At the B3PW91 level, ordered Sn0.25Ge0.375Si0.375 (P3m1) (at p = 8 GPa) shows a computed band gap of 0.00 eV. According to PET-MAD-S 1.6 (machine-learned potential), RbO3Br (R3m) has an atomic volume of 18.1 A^3/atom. At the PBE+U level, Rb3FeCo2F9 (P63/mmc) shows a lattice parameter a of 6.062 Å and a c lattice constant of 14.65 Å. According to DFT-PBE, hexagonal ε-NbN (initial space group P63/mmc) has a N(E) within ~0.2 eV of EF of 0.599 states/eV per atom and an energy relative to the WC-type phase of 190.3 meV/atom. At the DFT (LDA) level, PtSSe (P-6m2) shows a N(E) within ~0.2 eV of EF of 0.551 states/eV per atom. In experiments on Ba (Im-3m), the volume is 62.50 Å³/atom (5 K, diffraction). At the PET-OMat-S (machine-learned potential) level, fcc Ba shows an atomic volume of 65.4 A^3/atom. According to PET-OMat-S+D3(BJ) (machine-learned potential), InGa3TeSe3 (P3m1) (+1% uniaxial strain parallel to [11-20]) has a lowest optical-branch frequency at the BZ center (negative for an imaginary mode) of 16.93 cm^-1. According to Buckingham (force field), TiO2-II (Pbcn) (-3% uniaxial strain parallel to [010]) has a strain-induced change in total energy of 6.809 meV/atom and a tension-positive uniaxial stress of -7.318 GPa. According to DFT (r2SCAN), B2NSb (P-3m1) has a N(E) within ~0.2 eV of EF of 0.253 states/eV per atom and a ⟨vF⟩ of 10.92 10⁵ m/s. At the DFT (LDA) level, Mg6ZnSn (P4/mmm) shows an enthalpy of formation of -0.04 eV atom⁻¹. As measured, Pd (Fm-3m) has a volume of 14.75 Å³/atom (diffraction). According to AM05, Pd (Fm-3m) has an atomic volume of 14.5 A^3/atom. According to SevenNet-0 (machine-learned potential), the lanthanum bismuth iron oxide LaBiFe2O6 (R32) (under biaxial strain of -1.6% in the (0001) plane) has a strain-induced change in total energy of 5.483 meV/atom and an average of the two in-plane principal stresses (tension taken as positive) of -4.453 GPa. According to optB88-vdW, ordered Sn0.25Si0.75 (P3m1) (shear strain of +3% between the [11-20] and [0001] directions) has a N(E) within ~0.4 eV of EF of 0.161 states/eV per atom. According to HSE06@PBE, the yttrium gallium aluminum oxide YGaAl2O6 (R32) (ordered R3 structure with 25% unlike-atom pairs) has a computed band gap of 4.36 eV. In experiments on unstrained InP (zinc blende (B3), F-43m), the highest zone-centre phonon is 306.9 cm⁻¹ (confocal micro-Raman). According to DFT-PBE, zinc-blende InP (under biaxial strain of -1.5% in the (001) plane) (remark: without LO-TO splitting) has a top zone-centre optical mode of 292 cm^-1. According to DFT-PBEsol, RhCoPt2 intermetallic (C2/m) (+1% uniaxial strain parallel to [001]) has a lattice parameter a of 8.874 Å, a b of 2.686 Å, a c lattice constant of 4.708 Å, a density of 16.61 g/cm3, an average nearest-neighbor distance ⟨dNN⟩ of 2.657 Å and a shortest Pt–neighbor distance in the first coordination shell of 2.652 Å. According to DFT-PBE, the tantalum niobium oxide TaNbO5 (Pmc2_1) (under biaxial strain of +3% in the (010) plane) has a strain-induced change in total energy of 4.232 meV/atom and an average of the two in-plane principal stresses (tension taken as positive) of 1.378 GPa. At the DFT-PBEsol level, C2Si3 (Cm) (-1.2% uniaxial strain parallel to [100]) shows a computed band gap of 0.00 eV. At the SevenNet-l3i5 (machine-learned potential) level, Zn6WTeN8 (Pm) (+1.2% uniaxial strain parallel to [001]) shows a strain-induced change in total energy of 0.844 meV/atom and a tension-positive uniaxial stress of 1.770 GPa. According to MACE-MPA-0 (machine-learned potential), CrNb2CN2 (Imm2) has an atomic volume of 10.3 A^3/atom. According to DFT (LDA), Sb2Sr2CaCu2O8 (I4/mmm) has an enthalpy of formation of -2.08 eV atom⁻¹. At the DFT-PBEsol level, the aluminum selenide Al2Se3 (R3) shows a lowest optical-branch frequency at the BZ center (negative for an imaginary mode) of 50.16 cm^-1. According to PET-OMat-S+D3(BJ) (machine-learned potential), the scandium yttrium nitride Sc5YN6 (P4/mmm) has a compression modulus of 192 GPa. According to DFT-PBE, monoclinic AlNbO4 (under biaxial strain of -3% in the (001) plane) has a lowest optical-branch frequency at the BZ center (negative for an imaginary mode) of 130.4 cm^-1.